Computed values

Compound	Symmetry	Case	observed	Theory	Remark	Result
K2Na2SiGeAs4	C2	-	-	PBE	-	calculated band-gap energy 0.7 eV
Zr2NbN3	P-3m1	-	-	PBEsol	doubtful: it includes the strain energy of another functional's geometry	ΔHf -1.9 eV per atom
PtPdZn2	Pmmm	-	-	PBEsol	-	density of electronic states g(E) within roughly 0.4 eV on either side of the Fermi level 0.208 states/eV per atom
ScTiCo4	F-43m	V(Co)^{0} center, 24-atom cell	-	PBE	doubtful	mean radial displacement of the defect's first coordination shell (positive outward) -0.031 angstrom; maximum host-atom displacement Δr_max 0.085 angstrom
Li2TaNbO6	R-3	-	-	PBEsol	-	a 5.166 angstrom; cell length c 13.72 angstrom
D022 VNi3	I4/mmm	-	-	r²SCAN	-	density of electronic states g(E) within roughly 0.2 eV on either side of the Fermi level 0.608 states/eV per atom; average Fermi velocity 2.928 10⁵ m/s
Al4P3As	R3m	-	-	PBE	-	average electron effective mass 0.33 mₑ
SnGeS2Se2	Pm	-	-	PBE+D3(BJ)	-	volume per atom 22 Å³/atom
Fe2CoNiB2(110)	Fmm2	3.6 Å film	-	r²SCAN	doubtful: it includes the strain energy of another functional's geometry	specific surface energy 2.4 J/m2
chalcopyrite copper aluminum ditelluride(110)	-	10.8 Å film	-	HSE06	-	E_vac − E_VBM 5.7 eV
B20 MnSi	P213	(001) surface, 9.0 Å film	-	PBE	-	specific surface energy 2.0 J/m2
SiGe(100)	I-4m2	3.9 Å film, hydrogen-capped	-	PW91	-	E_vac − E_VBM 5.0 eV
wolframite-type scandium niobate	-	-	-	PBE	doubtful: it includes the strain energy of another functional's geometry	ΔHf -3.1 eV per atom
GaB3N3As	Cm	-	-	PBE+D3(BJ)	-	average interlayer distance d 6.638 angstrom
Bi2InSb3Te9	Cm	sheet, 2 layers	-	PBE+D3(BJ)	-	mean nearest-neighbour distance 3.015 angstrom; vertical distance between the top and bottom atoms 17.46 angstrom; average interlayer distance d 10.02 angstrom
Si5C3Ge2	Cm	Bi(Si) center (site 5 of 5), 1 in 15	-	PBEsol	-	ΔE_sub 1.7 eV
TiCrN2	P4/mmm	-	-	PBE	doubtful: it includes the strain energy of another functional's geometry	ΔHf -1.2 eV per atom
zinc-blende AlP	F-43m	neutral P vacancy, 54-atom cell	-	r²SCAN	doubtful: the moment doesn't fit the electron count, so bands are partly filled on this k-mesh	net magnetic moment of the simulation cell (spin only) 0.750 Bohr magnetons; largest on-site spin moment 0.040 Bohr magnetons
tungsten disilicide (WSi2)	-	(001)-oriented slab, about 12 Å thick	-	r²SCAN	-	density of electronic states g(E) within roughly 0.2 eV on either side of the Fermi level 0.348 states/eV per atom
GeSiO4	P2_1	Ge(Si)^{0} center, 24-atom cell, from the pure elements	-	PBE	doubtful: it includes the strain energy of another functional's geometry	defect formation enthalpy ΔHf 3.7 eV
ScInSi2O7	C2	neutral Si interstitial, 33-atom cell, from the pure elements	-	PBE	-	defect formation enthalpy ΔHf 3.2 eV
Mg2PCl	P3m1	V(P)^{0} center, 36-atom cell	-	PBE	-	mean radial displacement of the defect's first coordination shell (positive outward) -0.059 angstrom; maximum host-atom displacement Δr_max 0.366 angstrom
Na2PdC2	P-3m1	Na(i)^{0} center, 30-atom cell, from the pure elements	-	PBEsol	doubtful	defect formation enthalpy ΔHf -0.1 eV
NiCu6(100)	C2/m	4.2 Å film	-	LDA	-	work function 5.1 eV
Sn2Si2S2TeSe5	-	two-dimensional structure	-	PBE	doubtful	work function 5.3 eV
TiW4(100)	C2/m	12.9 Å film	-	PBE	-	density of electronic states g(E) within roughly 0.2 eV on either side of the Fermi level 0.708 states/eV per atom
KO3Cl phase II	R3m	-	KO3Cl (P21/m): band gap = 8.0 eV (reflection and photoemission yield spectra)	PBE	-	calculated band-gap energy 5.1 eV
TiSiC2	P3m1	-	-	r²SCAN	-	a 3.188 angstrom; cell length c 15.94 angstrom
SrPd2Ge2	I4/mmm	-	a = 4.42, c = 10.104 Å (ThCr2Si2 type, X-ray powder diffraction)	r²SCAN	-	a 4.397 angstrom; cell length c 10.32 angstrom; crystal density 7.422 g cm⁻³; mean nearest-neighbour distance 2.696 angstrom; minimum interatomic distance 2.524 angstrom
CdZnSe2(010)	Cm	4.1 Å film	-	HSE06	-	CBM depth below vacuum 3.2 eV
Zr2SiGe	Pmn2_1	-	-	PET-MAD-S 1.6 (machine-learned potential)	-	G_Hill 76.98 GPa; E_Hill 190.8 GPa
InScNP	R3m	-	-	PBEsol	-	ΔHf -0.7 eV per atom